Calculated properties

Q: What does HSE06@PBE give for silica (#181)?
A: The theoretical bandgap energy is 7.5 eV.
In the lab, SiO2 (phase not stated) shows a band gap of 9.0 eV (indirect).

Q: What does LDA give for Al1 Br1 Cu1 I3 (#8) (at p = 1 GPa)?
A: The theoretical bandgap energy is 0.3 eV.

Q: What does GGA-PBE give for Al1 In1 Sb2 (#160) (with the lattice vectors of InGaSb2)?
A: The theoretical bandgap energy is 0.2 eV.

Q: What does PBE0@PBE give for Ge1 Mg2 O6 Si1 (#146)?
A: The theoretical bandgap energy is 7.6 eV.

Q: What does r2SCAN+D3(BJ) give for K2SnGeI6 (Pm)?
A: The theoretical bandgap energy is 2.2 eV.

Q: What does GGA-PBE give for KTaO3 (Pm-3m)?
A: The theoretical bandgap energy is 2.1 eV.
When it is measured, the band gap is 3.5 eV (perovskite).

Q: What does HSE06@PBE give for Mo1 S3 Se1 W1 (#156) (uniaxial strain ε = +3% along [1-100])?
A: The theoretical bandgap energy is 1.0 eV.

Task: estimate the HSE06@PBE result for yavapaiite-type BaSnP2O8.
Answer: theoretical bandgap energy 5.9 eV
As measured, it has an optical gap of 3.65 eV (UV absorption edge, UV-Vis absorption).

Task: estimate the HSE03 result for Cu1 Ga1 O6 Sn2 (#25).
Answer: theoretical bandgap energy 0.0 eV

Q: What does GGA-PBEsol give for Ge1 Pt1 Si1 Ti1 (#31) (uniaxial strain ∥ [100]: +3%, transverse dimensions constant)?
A: The theoretical bandgap energy is 0.0 eV.

Task: estimate the GGA-PBE result for purple plague (AuAl2) (#225) (at p = 12 GPa).
Answer: theoretical bandgap energy 0.0 eV
As measured, AuAl2 (Fm-3m) at ambient pressure has a band gap of 0 eV (a metal, no gap).

Q: What does LDA give for Mo2 S3 Te1 (#44) (uniaxial strain ε = -0.8% along [100])?
A: The theoretical bandgap energy is 0.3 eV.

Q: What does PBE+D3 give for Ga1 In3 S6 (#146) (uniaxial strain ε = +1.5% along [11-20])?
A: The theoretical bandgap energy is 0.2 eV.

Task: estimate the vdW-DF-C09 result for Co1 Cu2 Ni1 (#99).
Answer: theoretical bandgap energy 0.0 eV

Task: estimate the PBE0@PBE result for γ-lithium arsenate (ε_biax = -1.5% in the (001) plane).
Answer: theoretical bandgap energy 6.9 eV

Q: What does PBE0@PBE give for cassiterite (tin dioxide)?
A: The theoretical bandgap energy is 3.5 eV.
In the lab, it shows a band gap of 3.6 eV (300 K, optical).

Task: estimate the GGA-PBE result for iron monoboride (#62).
Answer: theoretical bandgap energy 0.0 eV
As measured, it has a band gap of 0 eV (a metal, no gap).

Q: What does MS2 give for Ag9InSnBi (P3m1) (+2% biaxial strain in the (0001) plane)?
A: The theoretical bandgap energy is 0.0 eV.

Q: What does PBE+D3(BJ) give for Al5PAs2Sb2 (Cm) (+2.4% uniaxial strain along [001])?
A: The theoretical bandgap energy is 0.9 eV.

Task: estimate the r²SCAN result for C4 Hf5 N1 (#166) (ε_biax = +2.4% in the (0001) plane).
Answer: theoretical bandgap energy 0.0 eV

Task: estimate the r²SCAN result for zirconium silicate (#38).
Answer: theoretical bandgap energy 5.5 eV
As measured, ZrSiO4 (body-centred tetragonal, I41/amd) has a band gap of 6.5 eV (approximate experimental value).

Q: What does HSE06 give for niobium nitride (#109)?
A: The theoretical bandgap energy is 0.8 eV.
In experiments on NbN (phase not stated), the band gap is 0 eV (a metal, no gap).

Task: estimate the GGA-PBE result for F1 La1 Mg2 Te3 (#187) (ε_biax = +2.4% in the (0001) plane).
Answer: theoretical bandgap energy 1.3 eV

Task: estimate the GW (G0W0@PBE) result for Al1 Ga1 In2 O6 (#187) (ε_biax = +2% in the (0001) plane).
Answer: theoretical bandgap energy 2.8 eV

Q: What does HSE06@PBE give for aluminum arsenide (ε_biax = -1.5% in the (110) plane)?
A: The theoretical bandgap energy is 1.9 eV.
When unstrained AlAs (zincblende, F-43m) is measured, the band gap is 2.23 eV (0 K).

Q: What does GGA-PBEsol give for C1 Hf1 N5 W5 (#156) (with the lattice vectors of Ti5HfCN5)?
A: The theoretical bandgap energy is 0.0 eV.

Q: What does HSE06 give for Pb3S2Se (P-3m1) (-1% biaxial strain in the (0001) plane)?
A: The theoretical bandgap energy is 0.5 eV.

Task: estimate the rev-vdW-DF2 result for As1 B3 Ga3 N5 (#156) (at p = 2 GPa).
Answer: theoretical bandgap energy 0.0 eV

Task: estimate the r²SCAN result for Ga1 Zr2 (#140).
Answer: theoretical bandgap energy 0.0 eV
Experiment gives it a band gap of 0 eV (C16, a metal, no gap).

Q: What does HSE03 give for K6 O7 Si2 (#14) (ε_biax = +4.5% in the (100) plane)?
A: The theoretical bandgap energy is 4.7 eV.

Task: estimate the PW91 result for K1 Pb2 Sc1 Se6 (#38).
Answer: theoretical bandgap energy 0.0 eV

Task: estimate the GGA-PBEsol result for zinc-blende iron mononitride (ε_biax = -1.2% in the (001) plane).
Answer: theoretical bandgap energy 0.0 eV